Simulation summary

We ran HSE06 on Ca3In2NpN6 in C2/m, no. 12 and found that its calculated band gap Eg is 2.7 eV. We ran r2SCAN on raspite (lead tungsten oxide) in P2_1/c, no. 14 and found that its r2SCAN Eg w/o SOC is 3.13 eV. When it is measured, the optical gap is 3.75 eV (6 K, exciton band from reflectance with Kramers-Kronig analysis). We ran r2SCAN+rVV10 on Cu2At3 in Imm2, no. 44 and found that its mean atoms-in-molecules (AIM) charge on Cu is 0.31 e and its mean atoms-in-molecules (AIM) charge on At is -0.20 e. We ran r2SCAN on Sn2TaNbS4 in P-6m2, no. 187 and found that its Re(ε) at 633 nm is 0.15 and its imaginary part of the dielectric function at 633 nm is 9.9. We ran r2SCAN on LaMgIn in P-62m, no. 189 and found that its first-neighbor distance r(Mg–In) is 3.05 Å and its first-neighbor distance r(La–In) is 3.36 Å. We ran r2SCAN+rVV10 on PtSnS4 in C2/m, no. 12 and found that its K is 33.3 GPa. We ran r2SCAN+U on LiMgWF6 in P-31c and found that its volume is 12 Å³ per atom. When Ba3MnTi2O8 in P-3m1, no. 164 is calculated with r2SCAN+U, the energy above the hull (EAH) is 25 meV atom⁻¹ and the ρ_calc is 5.16 g cm⁻³. When LiInF4 in Pbcn, no. 60 is calculated with r2SCAN, the energy above the hull (EAH) is 0.0 meV atom⁻¹, the crystal binding energy relative to isolated atoms is 4.20 eV per atom and the ρ_calc is 4.75 g cm⁻³. We ran r2SCAN on V2IrN in R-3m and found that its unscreened free-carrier plasma energy ħω_p is 5.69 eV, its unscreened plasma energy (minimum over polarisation directions) is 3.88 eV, its lowest volume plasmon energy Ep is 12.23 eV, its localised surface plasmon Q factor (−ε1/ε2) for 633 nm light is 0.31, its solar absorptance of an opaque sample is 33 % and its T_lum (film thickness 10 nm) is 15 %. When Pd2Cu4Au5 in P-1, no. 2 is calculated with r2SCAN, the formation enthalpy is -0.1 eV per atom. When Ba2GeSi3 in Fmmm is calculated with r2SCAN, the average Bader volume of Ba is 27.9 Å3, the average Bader volume of Ge is 27.1 Å3 and the average Bader volume of Si is 25.0 Å3. We ran r2SCAN+U on Co8O2(AsO6)(AsO4)2 in C2/m and found that its Pugh's ductility index (B/G) is 2.31, its longitudinal wave velocity is 6.29 km s⁻¹, its speed of sound (transverse waves) is 3.30 km s⁻¹, its average elastic wave velocity vm is 3.69 km s⁻¹, its θD is 496 K and its minimum lattice thermal conductivity κ_min is 1.5 W m⁻¹ K⁻¹. When YSc5Al4 in P4/mmm, no. 123 is calculated with r2SCAN, the calculated band gap Eg is 0.0 eV. When Ca3Ga4Ge2 in P-62m, no. 189 is calculated with r2SCAN, the abs(CQ) for Ge is 70.6 MHz and the highest zero-field quadrupole resonance frequency of the Ge nuclei is 11.8 MHz. We ran r2SCAN+SOC on C5H5ClCuN3O2 in P2_1/c, no. 14 and found that its spin splitting ΔEVB is 0.00 meV, its linear-in-k valence-band spin-splitting parameter is 0.00 eV Å, its spin splitting of the conduction band is 0.00 meV and its spin-splitting strength α in the conduction band is 0.00 eV Å. We ran r2SCAN on Np5Ge4 in P6_3/mcm, no. 193 and found that its DOS(EF) (with SOC) is 0.99 per eV per atom. We ran r2SCAN on Rb2U3OsO12 in C2/m, no. 12 and found that its total magnetic moment per atom is 0.0 μB/atom. We ran r2SCAN+rVV10 on C21H30AuF6Sb in R3, no. 146 and found that its per-atom electron population of the occupied Au(5d) states is 9.3, its centre of gravity of the occupied Au 5d states with respect to the top of the valence band is -2.53 eV, its per-atom electron population of the occupied C(2p) states is 2.9, its centre of gravity of the occupied C 2p states with respect to the top of the valence band is -3.74 eV, its per-atom electron population of the occupied Sb(5s) states is 0.6 and its centre of gravity of the occupied Sb 5s states with respect to the top of the valence band is -9.31 eV. When Ba2GaRuO6 in Fm-3m is calculated with r2SCAN, the per-atom electron population of the occupied Ru(4d) states is 5.7, the centre of gravity of the occupied Ru 4d states with respect to the top of the valence band is -4.16 eV, the per-atom electron population of the occupied O(2p) states is 5.1 and the centre of gravity of the occupied O 2p states with respect to the top of the valence band is -2.67 eV. We ran r2SCAN+rVV10 shifted to the HSE06 gap on Cs2SrPaSe4 in P2/m, no. 10 and found that its n∞ is 2.11, its ε∞ is 4.45, its n(589 nm) is 2.20, its Δn (long-wavelength limit) is 0.083, its Δn(589 nm) is 0.108 and its energy at which direct absorption first reaches 1 per micrometre is 2.49 eV. We ran r2SCAN on Mg2RhIrO6 in R3, no. 146 and found that its average Bader volume of Mg is 4.6 Å3, its average Bader volume of Rh is 11.6 Å3, its average Bader volume of Ir is 11.7 Å3 and its average Bader volume of O is 11.8 Å3. When KPu(AsO4)2 in C2/m, no. 12 is calculated with r2SCAN, the hole effective mass along b is 1.8 m_e and the mh* normal to the bc plane is 3.1 m_e. We ran r2SCAN on Ti5Rh6Au in Immm and found that its optical absorption per unit volume of a small spherical particle in water between 400 and 700 nm is 8.1 μm²/μm³ and its optical absorption per unit volume of a small spherical particle in water between 700 and 1350 nm is 3.9 μm²/μm³.